First-principles data

## rubidium fluoride (RbF) (Cmcm)
rev-vdW-DF2 results
atomic volume: 21 Å³/atom
experiment: RbF (Fm-3m): volume = 22.43 Å³/atom (diffraction)

## PtAu3 (R-3m)
PET-OMAD-S (machine-learned potential) results
ΔHf: 0.0 eV atom⁻¹